Formula	Space group	System	experimental value	Functional	Remark	Result
Ta5Al6	Cmmm	-	-	r2SCAN-L	-	calculated bandgap energy 0.00 eV
MgTe	P4_2/mnm	+1% axial strain in the [100] direction	-	HSE06+BSE	-	reflectance (589 nm) 21.53 %; 589 nm refractive index 2.731
TiMnPt2	P4/mmm	in the ZrMnPt2 lattice	-	SCAN+rVV10	doubtful	net spin moment 0.74 μ_B/atom
CuAgCdSiSe2Te2	C2	-	-	WC	doubtful: the gap is so narrow that the bands may be crossed or inverted	calculated bandgap energy 0.10 eV
L10 NiPt	P4/mmm	-1.2% biaxial strain in the (100) plane	unstrained Ni0.5Pt0.5 (alloy, Fm-3m): ordered moment 0.28 μB (for Ni, magnetic diffuse neutron scattering)	WC	-	density of states within about 0.2 eV of the Fermi energy 1.607 states/eV per atom; average band velocity magnitude at EF 3.059 10⁵ m/s; spin polarization around the Fermi energy -27.95 %; largest local magnetic moment (spin contribution) 0.583 Bohr magnetons
TiCo2Ge	P42/mmc	-	-	r2SCAN+rVV10	-	calculated bandgap energy 0.00 eV
Mg2AgBr5	Cmcm	-	-	PET-MAD-S 1.6 (machine-learned potential)	-	mean atomic volume 27.7 A^3/atom
WRu2Ni3Al4	P4mm	-	-	r2SCAN	-	density of states within about 0.2 eV of the Fermi energy 0.591 states/eV per atom
Sc3Fe2Cu	P4/mmm	-	-	MACE-MPA-0 (machine-learned potential)	-	mean atomic volume 16.1 A^3/atom
Co3AuSn2	P-3m1	ISPIN = 1	-	r2SCAN	-	density of states within about 0.4 eV of the Fermi energy 0.891 states/eV per atom
Y2MnRu2	Immm	-	-	PBEsol+SOC	-	net spin moment 0.66 μ_B/atom
ordered Hg0.2Mg0.8Se0.4Te0.6	R3m	-	-	r2SCAN	-	a-axis lattice constant 4.445 Å; unit-cell parameter c 54.44 Å; mass per unit volume 4.485 g/cm³; average nearest-neighbour interatomic distance 2.697 Å; smallest first-neighbour distance of mercury 2.681 Å; maximum first-shell Hg–neighbour separation r_max 2.797 Å
InCuS	R-3m	-	-	N12	-	formation energy from the elements 0.04 eV per atom
Ge3AsO4F3	R3	pressure: 2 GPa	-	PBEsol	-	mean atomic volume 15.0 A^3/atom
NaLi2MoO4	I-42m	-	-	r2SCAN+rVV10	-	largest local magnetic moment (spin contribution) 0.736 Bohr magnetons
ZrPt5Co2	I4/mmm	ferromagnetic configuration	-	OFR2	-	density of states within about 0.4 eV of the Fermi energy 0.807 states/eV per atom; spin polarization around the Fermi energy -40.16 %; largest local magnetic moment (spin contribution) 1.940 Bohr magnetons